CsLaSTe (R3m) / TM / V/N: 36.8 Å^3/atom
Na6O2S (P-31m) / MACE-MPA-0 (machine-learned potential) / V/N: 20.6 Å^3/atom
trigonal SnSe (P3m1, No. 156), +2.4% (0001) biaxial strain / DFT (LDA) (remark: doubtful: it relaxed to a cell whose proportions differ from the given one's by over 8%) / V/N: 27.5 Å^3/atom [experiment: unstrained SnSe (Fm-3m): volume 27.27 Å³/atom (diffraction)]
MoNi3 (P63/mmc) / EAM (force field) / V/N: 11.9 Å^3/atom [experiment: MoNi3 (Pmmn): volume 11.90 Å³/atom (diffraction)]
rhombohedral Ga$_{4}$AlN$_{2}$P$_{3}$ (R3m, No. 160) / HISS / V/N: 16.2 Å^3/atom
Nb6TeSe (Pm-3) / vdW-DF3-opt1 / V/N: 17.4 Å^3/atom
tetragonal Sc$_{2}$MnFeAu$_{8}$ (I4/mmm, No. 139) / DFT-HSE06 / V/N: 17.7 Å^3/atom
orthorhombic SnPb$_{3}$Se$_{2}$Te$_{2}$ (Fmm2, No. 42) / DFT-PBEsol / V/N: 30.9 Å^3/atom
monoclinic In$_{3}$PAsSb (Cm, No. 8) / optPBE-vdW / V/N: 31.0 Å^3/atom
A15 Cr$_{3}$Ir / DFT-r2SCAN / V/N: 12.3 Å^3/atom [experiment: volume 12.85 Å³/atom (diffraction)]
monoclinic Lu$_{2}$C$_{3}$N$_{6}$ (C2/m, No. 12) / PET-OMAD-S (machine-learned potential) / V/N: 11.8 Å^3/atom [experiment: Lu2C3N6 (R32): volume 15.16 Å³/atom (293 K, diffraction)]
tetragonal Zr$_{5}$Ag (P4/mmm, No. 123) / MS-PBEl / V/N: 22.2 Å^3/atom